At the r2SCAN+D3(BJ) level, AlTi4 (I4/m, tetragonal) (lattice fixed to that of Zr4Al) shows a magnetic moment per atom of 0.4 μ_B/atom. At the GFN1-xTB (tight binding) level, B2NP (P-4m2) (at 6 GPa) (remark: without LO-TO splitting) shows a highest optical phonon frequency at Γ of 929 cm-1. As measured, unstrained SnSe (orthorhombic (GeS-type, Pnma)) has a smallest direct gap of 1.07 eV (single crystal, 20 K, photoreflectance). At the GW (G0W0 from r2SCAN) level, alpha-SnSe (Pnma) (-1.6% uniaxial strain along [100]) shows a computed min. direct gap of 1.349 eV. According to DFT-HSE06, SrCu3Si2 (P6/mmm) has a computed band gap of 0.0 eV. At the HSEsol+SOC level, AuBa2 (C2/m, monoclinic) shows a computed band gap of 0.0 eV. According to DFT-HSE06, In4PNSb2 (Amm2, orthorhombic) has a softest optical mode frequency at q = 0 (negative if unstable) of 36.98 cm-1. According to MACE-MPA-0 (machine-learned potential), Mg2BN2Cl (C2/c) (on the lattice of Mg2BN2Br) has a softest optical mode frequency at q = 0 (negative if unstable) of 99.43 cm-1. At the DFT (LDA) level, InLiNa2Br2Cl4 (P1, triclinic) (uniaxial strain ε = -1.6% along [100]) shows an average volume per atom of 24 A^3/atom. At the DFT-r2SCAN level, HgBaNaAs (F-43m, cubic) shows a CBM effective mass of 0.20 m_0. At the DFT-PBEsol level, CaSr2BaO4 (Cmmm, orthorhombic) shows a formation energy per atom of -2.8 eV per atom. According to WC, Al6ZrY2 (P6/mmm, hexagonal) has a mean density of states in a window of roughly ±0.2 eV centred on E_F of 0.331 states/eV per atom. According to DFT-PBEsol, Ag4Au (I4/m, tetragonal) (under 10 GPa pressure) has a mean density of states in a window of roughly ±0.2 eV centred on E_F of 0.254 states/eV per atom. At the PET-OMAD-S (machine-learned potential) level, AlZnY2 (Amm2, orthorhombic) shows a softest optical mode frequency at q = 0 (negative if unstable) of 106.1 cm-1. In experiments on Sn3O4 (P21/c), the band gap is 2.46 eV (powder, nanostructure, UV-vis diffuse reflectance). According to DFT-HSE06, Sn3O4 (P2_1/c, monoclinic) has a computed band gap of 2.5 eV. According to DFT-r2SCAN, Na2AsPS4 (P1, triclinic) (ε = +2% along [001], all other strain components zero) (remark: without LO-TO splitting) has a highest optical phonon frequency at Γ of 508 cm-1. According to r2SCAN+D3(BJ), alpha-O (C2/m, monoclinic) (under 3 GPa pressure) (remark: without LO-TO splitting) has a highest optical phonon frequency at Γ of 1646 cm-1. At the BEEF-vdW level, Pt3ZrS8 (P-3m1, trigonal) (lattice fixed to that of Hf3ZrS8) (remark: without LO-TO splitting) shows a highest optical phonon frequency at Γ of 316 cm-1. At the DFT-PBEsol level, W4Nb2TaMo (C2/m, monoclinic) shows an electron-phonon resistivity at 300 K of 5 μΩ·cm. According to DFT-PBEsol, Sr4N2HCl (R-3m) has a computed min. direct gap of 1.866 eV. According to rVV10, InGe2SbSe5 (P3m1, trigonal) has an isotropic shear modulus μ (Hill approximation) of 14.63 GPa, a VRH-averaged elastic modulus E of 38.60 GPa, an elastic stiffness c11 of 71.78 GPa, an elastic stiffness c12 of 31.05 GPa, an elastic stiffness c13 of 24.01 GPa and an elastic stiffness c33 of 38.20 GPa. At the DFT-HSE06 level, HgMg3S4 (Cmmm, orthorhombic) (shear strain of +1.8% between the [100] and [010] directions) shows a softest optical mode frequency at q = 0 (negative if unstable) of 61.93 cm-1. At the PET-OMat-S (machine-learned potential) level, AlGaB2Sb4 (Pmm2, orthorhombic) (under biaxial strain of +3% in the (001) plane, other dimensions fixed) shows a softest optical mode frequency at q = 0 (negative if unstable) of 65.51 cm-1. At the PET-MAD-S 1.6+D3(BJ) (machine-learned potential) level, GaSnCsF6 (P1, triclinic) (uniaxial strain ε = -3.6% along [001]) shows an average volume per atom of 17 A^3/atom. At the r2SCAN+rVV10 level, Sn2GaAlZn4Ba2 (Amm2, orthorhombic) shows a formation energy per atom of -0.4 eV per atom.